rhombohedral Li2PtPdZn4 in R-3m
functional: DFT (PBEsol)
lowest q = 0 optical phonon frequency ν_opt (minus sign if imaginary): 79.77 cm^-1

tetragonal CoNiIn2 in P4/mmm, (001) biaxial strain, ε = -0.8%
functional: MACE-MPA-0 (machine-learned potential)
lowest q = 0 optical phonon frequency ν_opt (minus sign if imaginary): 103.4 cm^-1

wurtzite GaP in P63mc, under uniaxial strain of -2.4% in the [0001] direction
functional: DFT (PBEsol)
lowest q = 0 optical phonon frequency ν_opt (minus sign if imaginary): 68.49 cm^-1

SiGe in P3m1, at 1 GPa
functional: DFT (PBEsol)
lowest q = 0 optical phonon frequency ν_opt (minus sign if imaginary): 61.49 cm^-1

trigonal YLuAl2O6 in P-3m1, (0001) biaxial strain, ε = -3.6%
functional: DFT (PBEsol)
lowest q = 0 optical phonon frequency ν_opt (minus sign if imaginary): 92.93 cm^-1

KNaCl2 in P-3m1, +1.5% biaxial strain in the (0001) plane, other dimensions held
functional: DFT (PBE)
lowest q = 0 optical phonon frequency ν_opt (minus sign if imaginary): 83.04 cm^-1
average electronic part of the relative permittivity: 2.368

cubic perovskite SrTiO3, (001) biaxial strain, ε = -1.5%
functional: DFT (PBE)
lowest q = 0 optical phonon frequency ν_opt (minus sign if imaginary): -173.5 cm^-1
average electronic part of the relative permittivity: 6.291
observed: unstrained SrTiO3 (Pm-3m): electronic permittivity 5.8 (powder, infrared reflectivity fit)

rhombohedral W4Mo in R-3m, (0001) biaxial strain, ε = -1%
functional: PET-OMAD-S (machine-learned potential)
lowest q = 0 optical phonon frequency ν_opt (minus sign if imaginary): 156.9 cm^-1